Mg<sub>2</sub>Rh<sub>3</sub>Si [R-3m, no. 166] was studied in r2SCAN meta-GGA, where its modulus of elasticity in shear equals 68 GPa and its Young's modulus of elasticity equals 178 GPa. Ba3MgTaNbO9 [P3m1] was studied in HSE06 hybrid DFT, where its calculated bandgap energy equals 4.52 eV. Within the RPA on formation and cohesion (on r²SCAN's orbitals), rutile SnO<sub>2</sub> [P4<sub>2</sub>/mnm, no. 136] (remark: from white Sn) is found to have an energy of formation from the elements within the RPA of -1.95 eV per atom. In the lab, SnO2 (P42/mnm) shows a formation enthalpy of -138.8 kcal/mol (rutile). Within r2SCAN meta-GGA, Ti<sub>2</sub>CN [R-3m, no. 166] is found to have an atomic volume of 9.8 Å³/atom. Fe<sub>6</sub>Ga(10-14) [R-3m, no. 166] was studied in r2SCAN meta-GGA, where its electron work function equals 4.11 eV. Within r²SCAN+U, Ba2Cr2Ti4O13 [C2/m] is found to have an atomic volume of 12.6 Å³/atom. SrRhCd [P2<sub>1</sub>/c, no. 14] was studied in r2SCAN meta-GGA, where its formation energy equals -0.34 eV per atom. Within r2SCAN meta-GGA, GdCo<sub>2</sub>Ni<sub>2</sub>B [Cmm2, no. 35] is found to have a bulk modulus of 163 GPa. CaW<sub>3</sub>O<sub>9</sub> [Cmcm, no. 63] was studied in r2SCAN meta-GGA, where its atomic volume equals 13.9 Å³/atom. Within r²SCAN+U, CuMnO<sub>2</sub> [C2/m, no. 12] is found to have a calculated bandgap energy of 1.14 eV. Within r2SCAN meta-GGA, Sc2InN [P63/mmc] is found to have a bulk modulus of 109 GPa. Within r²SCAN+rVV10, SrAg<sub>2</sub>SiS<sub>4</sub> [I222, no. 23] is found to have an atomic volume of 21.6 Å³/atom. Within the RPA on formation and cohesion (on r²SCAN's orbitals), CoAl<sub>6</sub> [Cmcm, no. 63] is found to have a cohesive energy in the random-phase approximation of 3.54 eV per atom. AgMg2AlSe4 [I-42m] was studied in r2SCAN meta-GGA, where its magnetic moment equals 0.00 μB per atom. MnFe<sub>3</sub>Co<sub>4</sub> [Im-3m, no. 229] (compare: elements) was studied in DFT-LDA, where its DFT-LDA atomic volume equals 10.67 Å³/atom, its E<sub>form</sub> calculated within the LDA equals 0.119 eV per atom and its largest atomic magnetic moment in the local density approximation equals 2.71 μ_B. Cs<sub>4</sub>Co<sub>3</sub>F<sub>10</sub>(010) [Cmce, no. 64] was studied in r2SCAN meta-GGA, where its surface energy equals 0.19 J m-2. Within r2SCAN meta-GGA, EuSnI<sub>4</sub> [P2<sub>1</sub>, no. 4] is found to have a density of 5.09 g/cm3, a ΔE vs. competing phases of 22 meV/atom and an E<sub>coh</sub> of 2.92 eV per atom. Within AFQMC on cohesion (against r²SCAN), Na2ZnS2 [Ibam] is found to have an auxiliary-field quantum Monte Carlo correction to the cohesive energy of 0.04 eV per atom. rozenite (FeSO<sub>4</sub>·4H<sub>2</sub>O) was studied in r²SCAN+U+rVV10 (remark: the magnetic order is undecided), where its magnetic moment equals 0.00 μB per atom. Within r2SCAN meta-GGA, fluor-topaz (Al<sub>2</sub>SiO<sub>4</sub>F<sub>2</sub>) is found to have a density of 3.56 g/cm3, a ΔE vs. competing phases of -45 meV/atom and an E<sub>coh</sub> of 6.20 eV per atom. In the lab, it shows a density of 3.56 g/cm³ (topaz, F end member). Within r²SCAN+DMFT at 600 K with a fixed double counting, Ni6AlGe [P4/mmm] is found to have a proportion of states on the magnetic ions at the poorer edge of the DMFT band gap, defined as 0 if the gap is absent or set by a broad band of 0.00 %. HfMnGe [Pnma, no. 62] (double counting: fixed, bands: r2scan, kelvin: 600) was studied in r²SCAN+DMFT at 600 K with a fixed double counting, paramagnetic, where its DMFT gap in the paramagnetic phase equals 0.0 eV, its largest dynamically screened local magnetic moment along a single axis in the paramagnetic phase (DMFT) equals 2.07 μ_B and its maximum root-mean-square z component of the instantaneous local moment in DMFT equals 2.73 μ_B. Co [Fm-3m, no. 225] was studied in r2SCAN meta-GGA, where its atomic volume equals 10.8 Å³/atom. Experimentally, it has a volume of 11.17 Å³/atom (diffraction). Within r2SCAN meta-GGA, Hf<sub>3</sub>Cu<sub>4</sub> [I4/mmm, no. 139] (remark: the magnetic order is undecided) is found to have a maximum on-site magnetic moment of 0.13 μ_B, a μ<sub>0M</sub> of 0.03 T and a Fermi-level spin polarization magnitude of 2 %.